Computed values

| formula | space group | case | theory | WF [eV] | measured |
|---|---|---|---|---|---|
| tetragonal Sr2Bi2Ti2OF2(103) slab | I4/mmm, no. 139 | terminated by Bi over F, Sr, Ti, Sr, F, Bi and TiO | r2SCAN | 3.52 | - |
| cubic Mg3Ti2Al18(111) slab | Fd-3m, no. 227 | terminated by 3 Al over Mg3Ti | r2SCAN | 4.13 | - |
| orthorhombic TaCrP(100) slab | Pnma, no. 62 | terminated by P over Cr | r2SCAN | 4.58 | - |
| tetragonal YScSb(101) slab | P4/nmm, no. 129 | terminated by Sb over Sc | r2SCAN | 4.09 | - |
| trigonal CaAl2Ge2(0001) slab | P-3m1, no. 164 | terminated by a half layer of Ca over Ge | r2SCAN | 1.59 | - |
| monoclinic Pd3Sn4(001) slab | C2/m, no. 12 | terminated by PdSn over Sn | r2SCAN | 4.40 | - |
| orthorhombic PrPtAl(001) slab | Pnma, no. 62 | terminated by Pr over Pt | r2SCAN | 2.86 | - |
| La5Ag4Zn | P4/mmm | (001) surface, ending in Ag over La and Zn | r2SCAN | 4.12 | - |
| hexagonal ErPtSn(10-10) slab | P-62m, no. 189 | terminated by Er over Pt | r2SCAN | 3.45 | - |
| BiInSe2 | C2/m | (001) surface, ending in Se over In | r²SCAN+rVV10 | 6.26 | - |
| Y3Mg3PtZn2 | P-62m | (11-20) surface, ending in half a plane of Mg over 2 Y | r2SCAN | 2.97 | - |
| cubic Cr3GaC(111) slab | Pm-3m, no. 221 | terminated by Cr3Ga over C | r2SCAN | 4.55 | - |
| LaPd2O4 | I41/a | (101) surface, ending in O over LaO | r2SCAN | 4.43 | - |
| hcp cobalt(10-10) slab | P63/mmc, no. 194 | terminated by Co over Co | r2SCAN | 4.75 | Co (P63/mmc): work function 5 eV (UPS) |
| monoclinic Ba4InIr3O12(001) slab | C2/m, no. 12 | terminated by a half layer of In over O | r2SCAN | 4.58 | - |
| BaZn2Sn2 | P4/nmm | (001) surface, ending in Zn over 2 Sn | r2SCAN | 3.76 | - |